Calculated properties

compound & symmetry & case & method & remark & result & experiment \\
\hline
In2GaAlO6 & No. 146 & at a pressure of 5 GPa & DFT-PBE & - & lattice constant a 5.222 Å; lattice constant c 13.58 Å; density 6.559 g/cm³; mean distance to the nearest neighbour 1.959 Å; shortest distance from Ga to its first shell of neighbours 1.951 Å; longest distance from Ga to its first shell of neighbours 2.098 Å & - \\
ZnCo2Ge & Fm-3m & - & DFT-PBE & - & formation energy -0.12 eV/atom & - \\
Sn3PO4F3 & R3 & - & LAK & doubtful & hole mass (harmonic mean over directions) 4.692 m_e & - \\
Zn3STe2 & No. 8 & +3% isotropic strain within the (010) plane & PBE0@PBE & - & computed smallest direct gap 1.790 eV & - \\
RuIr3O8 & No. 148 & +3% isotropic strain within the (11-20) plane & DFT-PBE & - & energy relative to the unstrained cell 27.24 meV/atom; mean in-plane stress, positive in tension 14.33 GPa & - \\
MgCdZnSe3 & No. 156 & - & DFT-PBEsol & - & electron effective mass 0.09 m_e & - \\
cubic Laves phase HfZn2 & - & - & DFT-PBE & doubtful: it includes the strain energy of another functional's geometry & formation energy -0.20 eV/atom & - \\
YScTi2O7 & No. 5 & uniaxially strained by -2% along [100] & DFT-PBEsol & doubtful & electron effective mass 3.74 m_e & - \\
CrCdSTe & No. 156 & using the CrMnSTe cell parameters & DFT-PBE & - & density of states within about 0.2 eV of the Fermi level 0.508 states/eV per atom; mean Fermi velocity 2.385 10⁵ m/s; spin polarisation near the Fermi level 28.17 %; largest spin moment on one atom 2.578 μB & - \\
CsKPtF6 & No. 216 & - & DFT (LDA) & - & electron effective mass 1.88 m_e & - \\
MnNiS2 & No. 227 & - & vdW-DF-cx & doubtful: it includes the strain energy of another functional's geometry & formation energy -0.44 eV/atom & - \\
SnGe4SeTe4 & Cm & -2% biaxial strain in the (010) plane & DFT-PBEsol & - & volume 25.3 Å³/atom & - \\
Cd2HgTe3 & No. 119 & - & vdW-DF2 & - & bulk modulus 31 GPa & - \\
FeNi2Pt & Pmmm & - & DFT-PBEsol & - & density of states within about 0.2 eV of the Fermi level 1.078 states/eV per atom; mean Fermi velocity 2.657 10⁵ m/s; spin polarisation near the Fermi level -55.11 %; largest spin moment on one atom 2.822 μB & - \\
CaPb2TeO6 & No. 225 & - & DFT-PBE & - & density 7.706 g/cm³; mean distance to the nearest neighbour 2.168 Å; lattice constant a 8.361 Å; mean distance from the Ca site to its 6 nearest neighbours 2.251 Å & CaPb2TeO6 (monoclinic): density = 7.888 g/cm³ (X-ray density) \\
NbMoIr6 & No. 187 & - & SevenNet-0 (machine-learned potential) & - & shear modulus (Hill average) 74.43 GPa; Young's modulus (Hill average) 206.6 GPa; elastic constant C11 407.4 GPa; elastic constant C12 264.7 GPa; elastic constant C13 247.9 GPa; elastic constant C33 423.4 GPa & - \\
WSeTe & No. 164 & P-3m1-type order, 0% pairs of dissimilar atoms & DFT-r2SCAN & doubtful: it includes the strain energy of another functional's geometry & formation energy -0.29 eV/atom & - \\
Lu3Eu2Si3 & No. 193 & - & PBE+U & - & magnetic moment 1.80 μB/atom & - \\
InSc2BN4 & No. 8 & -1.5% isotropic strain within the (010) plane & DFT-PBEsol & - & electron effective mass 0.20 m_e & - \\
HfSi2N4 & No. 122 & - & DFT-PBE & - & formation energy -1.09 eV/atom & - \\
VSn2Se6 & No. 164 & - & PBE+D3(BJ) & - & magnetic moment 0.13 μB/atom & - \\
Zr3CN2 & No. 164 & - & DFT (LDA) & - & density of states within about 0.4 eV of the Fermi level 0.300 states/eV per atom & - \\
Si8CGe7 & C2 & +0.75% biaxial strain in the (001) plane & DFT-r2SCAN & - & electron effective mass 0.29 m_e & - \\
Co3Fe & No. 221 & using the Pt3Fe cell parameters & EAM (force field) & - & longitudinal speed of sound in a polycrystal 4.176 km/s; transverse speed of sound in a polycrystal 2.163 km/s; elastic Debye temperature 299.7 K & - \\
ordered Sn0.25Ge0.75 & No. 164 & +1.5% isotropic strain within the (0001) plane & DFT-PBE & - & lowest optical phonon at the zone centre (negative if imaginary) 37.44 cm⁻¹ & - \\
MnFeP2S6 & - & 2D sheet & optB86b-vdW & - & density of states within about 0.2 eV of the Fermi level 0.777 states/eV per atom; spin polarisation near the Fermi level 3.41 %; largest spin moment on one atom 3.864 μB & - \\
Ir7Pt & No. 65 & - & rSCAN & - & density of states within about 0.2 eV of the Fermi level 0.975 states/eV per atom & - \\
ordered AlTe0.5Se0.5 & No. 160 & - & PBE+D3 & doubtful & electron effective mass 0.41 m_e & - \\
zinc monoxide & No. 166 & using the NiO cell parameters & DFT-PBE & - & bulk modulus 259 GPa & unstrained ZnO (P63mc): bulk modulus = 139.9 GPa (ultrasonics) \\
TaNbBi2 & Imm2 & - & PET-MAD-S 1.6+D3(BJ) (machine-learned potential) & - & bulk modulus 125 GPa & - \\
PdFe & No. 221 & - & WC & not the ground state & density of states within about 0.2 eV of the Fermi level 1.433 states/eV per atom; mean Fermi velocity 2.858 10⁵ m/s; spin polarisation near the Fermi level -83.29 %; largest spin moment on one atom 3.015 μB & PdFe (CuAuI type, P4/mmm): ordered moment = 2.85 μB (for Fe) \\
AgAlO2 & Pna21 & +2.4% biaxial strain in the (010) plane, other dimensions held & DFT-PBEsol & without LO-TO splitting & highest zone-center phonon 807 cm-1 & unstrained AgAlO2 (3-layer polytype, R-3m): highest zone-centre phonon = 711 cm⁻¹ (powder, Raman) \\